Fe2PdPt in P3m1
functional: LDA
density of states within about 0.2 eV of the Fermi level: 1.091 states/eV per atom
mean Fermi velocity: 2.860 10⁵ m/s
spin polarisation near the Fermi level: -62.90 %
largest spin moment on one atom: 2.723 μB

MoMn6Co in P-6m2
functional: vdW-DF-cx
density of states within about 0.2 eV of the Fermi level: 1.338 states/eV per atom

CaZn$_5$O$_6$ in P31m, No. 157
functional: rigid-ion Morse (force field)
elastic constant C44: 36.79 GPa
Poisson's ratio (Hill average): 0.391
longitudinal speed of sound in a polycrystal: 5.833 km/s
transverse speed of sound in a polycrystal: 2.464 km/s
elastic Debye temperature: 357.2 K

Li$_2$PdO$_2$ in Immm, No. 71, -2.25% uniaxial strain along [010]
functional: PBEsol
energy relative to the unstrained cell: 2.462 meV/atom
uniaxial stress, positive in tension: -3.078 GPa

AuCuSn8 in C222
functional: PET-OMat-S (machine-learned potential)
remark: without LO-TO splitting
highest zone-center phonon: 151 cm-1

In8GeSiO16 in P-1, at 6 GPa
functional: TPSS
remark: doubtful
hole mass (harmonic mean over directions): 5.031 m_e

B2 AuY in Pm$\bar{3}$m, No. 221
functional: PBEsol
density of states within about 0.2 eV of the Fermi level: 0.607 states/eV per atom
mean Fermi velocity: 6.100 10⁵ m/s
shear modulus (Hill average): 32.66 GPa
Young's modulus (Hill average): 88.02 GPa
elastic constant C11: 131.6 GPa
elastic constant C12: 78.66 GPa

CdZn$_5$S$_3$Se$_3$ in Cm, No. 8
functional: SevenNet-0 (machine-learned potential)
formation energy: -0.73 eV/atom

Ge$_5$Si$_9$ in C2, No. 5, +1.6% biaxial strain in the (001) plane
functional: PBE
volume: 22.1 Å³/atom

Nb$_5$SiC$_6$ in P31m, No. 157
functional: LDA
volume: 12.3 Å³/atom

ZrMoC$_2$ in R$\bar{3}$m, No. 166
functional: LDA
volume: 11.1 Å³/atom

TiInN$_2$ in C2/m, No. 12, +1% uniaxial strain along [010]
functional: PBEsol
computed band gap: 0.00 eV

CuAu-ordered AlGaAs2 in P-4m2, -1% uniaxial strain along [100]
functional: GW (G₀W₀@PBE)
computed smallest direct gap: 1.939 eV

WSTe in P$\bar{6}$m2, No. 187
functional: PBE+D3(BJ)
volume: 20.4 Å³/atom

ordered Ga$_{0.25}$Al$_{0.75}$ in C2/m, No. 12, +1.5% biaxial strain in the (001) plane
functional: PBE
volume: 17.3 Å³/atom

AgCuAl$_2$ in P$\bar{6}$m2, No. 187
functional: r2SCAN
density of states within about 0.2 eV of the Fermi level: 0.216 states/eV per atom
mean Fermi velocity: 9.310 10⁵ m/s

Ir$_2$Sb in Fm$\bar{3}$m, No. 225
functional: AM05
remark: without LO-TO splitting
highest zone-center phonon: 229 cm-1

Hf$_2$Si$_3$C$_5$ in P3m1, No. 156
functional: LDA
electron effective mass: 0.71 m_e

chromium(II) iodide in P2$_1$, No. 4
functional: PBE+D3(BJ)
remark: doubtful: the gap is so narrow that the bands may be inverted
electron effective mass: 0.88 m_e

double perovskite strontium magnesium tungstate in I4/m, No. 87, +0.8% uniaxial strain along [001]
functional: PBEsol
lattice constant a: 5.543 Å
lattice constant c: 8.034 Å
density: 6.451 g/cm³
mean distance to the nearest neighbour: 2.071 Å
shortest distance from O to its first shell of neighbours: 1.922 Å
longest distance from O to its first shell of neighbours: 2.083 Å
experiment: unstrained Sr2MgWO6 (I4/m): a = 5.588, c = 7.949 Å (295 K, X-ray diffraction)

NaCl-type thorium monocarbide
functional: MS2
volume: 18.7 Å³/atom

ordered Cd$_{0.5}$Hg$_{0.5}$S$_{0.5}$Te$_{0.5}$ in P3m1, No. 156, -1% biaxial strain in the (0001) plane
functional: vdW-DF-C09
energy relative to the unstrained cell: 1.223 meV/atom
mean in-plane stress, positive in tension: -0.725 GPa

ordered Sn$_{0.625}$Si$_{0.375}$ in P$\bar{4}$3m, No. 215
functional: PBE
remark: doubtful
shear modulus (Hill average): 26.65 GPa
Young's modulus (Hill average): 67.65 GPa
elastic constant C11: 75.92 GPa
elastic constant C12: 35.39 GPa
elastic constant C44: 32.00 GPa
Poisson's ratio (Hill average): 0.269

BaPbZr$_2$O$_6$ in Pmm2, No. 25, -2% biaxial strain in the (001) plane
functional: PBEsol
computed smallest direct gap: 3.701 eV